According to GGA-PBEsol, Ta2TiVC4 in P2/m (-1% biaxial strain in the (010) plane) has a d<sub>max</sub> from Ta to its first coordination shell of 2.199 angstrom and a perpendicular strain ε<sub>⊥</sub> along the (010) normal of 0.583 %. According to PBE+D3(BJ), ordered In<sub>0.5</sub>Ga<sub>0.5</sub>S<sub>0.5</sub>Se<sub>0.5</sub> in P3m1, no. 156 has a calculated energy gap of 0.5 eV. At the SevenNet-l3i5 (machine-learned potential) level, ordered Mg<sub>0.25</sub>Zn<sub>0.75</sub>Se in P3m1, no. 156 shows an incompressibility of 52 GPa. At the DFT-LDA level, a 2D sheet of ordered GaSe<sub>0.5</sub>S<sub>0.5</sub> (remark: without LO-TO splitting) shows a highest-frequency Γ mode without LO–TO splitting of 353 cm^-1. According to GGA-PBEsol, WMo3N4 in Pmm2 has a density of 10.99 g/cm^3 and an average nearest-neighbor distance of 2.157 angstrom. At the GGA-PBEsol level, a 2D sheet of HfNbSeSTe<sub>2</sub> (uniaxially strained in-plane by +1.2%, normal to a shortest lattice vector) shows a lattice parameter a of 7.155 angstrom, a b of 12.62 angstrom, an average nearest-neighbor distance of 2.627 angstrom, a vertical height h between the lowest and highest atoms of 3.832 angstrom, a minimum first-shell distance around Hf of 2.520 angstrom and a d<sub>max</sub> from Hf to its first coordination shell of 2.842 angstrom. At the HSE06@PBE level, a 2D sheet of As<sub>2</sub>S<sub>3</sub> (uniaxially strained in-plane by -2%, normal to a shortest lattice vector) shows an ionisation energy of 6.2 eV. According to PET-OMat-S (machine-learned potential), TaCoCu in Cmcm, no. 63 has a ΔE<sub>f</sub> of 0.0 eV per atom. At the GGA-PBEsol level, SnReS4 in P-6m2 (remark: doubtful: it includes the strain energy of another functional's geometry) shows a ΔE<sub>f</sub> of -0.2 eV per atom. At the GFN1-xTB (tight binding) level, Al3InP4 in P-43m (+0.5% biaxial strain in the (001) plane) shows a mean atomic volume of 23 Å³/atom. According to GGA-PBE, InGa2AlO6 in R3 (-4.5% uniaxial strain along [1-100], other dimensions held) has an average nearest-neighbor distance of 1.918 angstrom, a minimum first-shell distance around Al of 1.876 angstrom and a d<sub>max</sub> from Al to its first coordination shell of 1.948 angstrom. According to GGA-PBEsol, Sr<sub>2</sub>InPO<sub>6</sub> in Fm-3m, no. 225 has a mean atomic volume of 11 Å³/atom. At the PET-OMat-S+D3(BJ) (machine-learned potential) level, MnS in Cmc2<sub>1</sub>, no. 36 (under uniaxial strain of +0.75% in the [100] direction) shows a mean atomic volume of 22 Å³/atom. As measured, unstrained MnS (F-43m) has a volume of 21.95 Å³/atom (diffraction). At the MACE-MPA-0 (machine-learned potential) level, PdPtTe<sub>2</sub> in P-3m1, no. 164 (remark: without LO-TO splitting) shows a highest-frequency Γ mode without LO–TO splitting of 139 cm^-1. At the Stillinger-Weber (force field) level, CdZnS2 in Cm (+1.8% shear strain between [100] and [010]) shows an E<sub>strain</sub> of 0.736 meV atom⁻¹ and a shearing stress (τ) of 0.592 GPa. According to GFN1-xTB (tight binding), W2S3Se in R3m has a mean atomic volume of 17 Å³/atom. At the GGA-PBE level, InBAsSb in Pmm2, no. 25 shows a mean atomic volume of 24 Å³/atom. At the PW91 level, Co<sub>4</sub>NiSi<sub>10</sub> in I4/m, no. 87 shows an average DOS within approximately ±0.4 eV of the Fermi level of 0.282 states/eV per atom. According to GGA-PBE, a sheet of NiO (+0.8% uniaxial strain in its plane, at right angles to a shortest lattice vector) has an average DOS within approximately ±0.2 eV of the Fermi level of 0.641 states/eV per atom, a near-E<sub>F</sub> spin polarization of -45.14 %, a largest atomic spin magnetic moment of 0.965 μB, an E<sub>strain</sub> of 0.516 meV atom⁻¹ and a 2D uniaxial stress σ (positive in tension) of 0.716 N/m. According to PET-OMat-S (machine-learned potential), Ti3SiO8 in C2/m (+0.8% biaxial strain in the (001) plane) has an E<sub>strain</sub> of 1.348 meV atom⁻¹ and a mean in-plane normal stress in the tension-positive convention of 2.700 GPa. According to PBE+D3(BJ), hexagonal WVS4 in P-6m2, #187 ((0001) in-plane biaxial strain of -1%) has a perpendicular strain ε<sub>⊥</sub> along the (0001) normal of 0.275 %. At the GGA-PBEsol level, TiPdSi<sub>2</sub> in Pmc2<sub>1</sub>, no. 26 (under uniaxial strain of -2.4% in the [001] direction) shows a lattice parameter a of 3.770 angstrom, a b of 4.782 angstrom, a lattice parameter c of 6.367 angstrom, a density of 6.090 g/cm^3, an average nearest-neighbor distance of 2.443 angstrom and a minimum first-shell distance around Ti of 2.449 angstrom. At the PET-OMAD-S (machine-learned potential) level, ordered In<sub>1.5</sub>Ga<sub>0.5</sub>O<sub>3</sub> in R3, no. 146 ((0001) plane strained biaxially by -2%) shows a mean atomic volume of 12 Å³/atom. At the HSE06@PBE level, ordered Ge<sub>2.5</sub>Si<sub>0.5</sub>N<sub>4</sub> in R-3m, no. 166 (under uniaxial strain of -2.4% in the [1-100] direction) shows a calculated energy gap of 3.2 eV.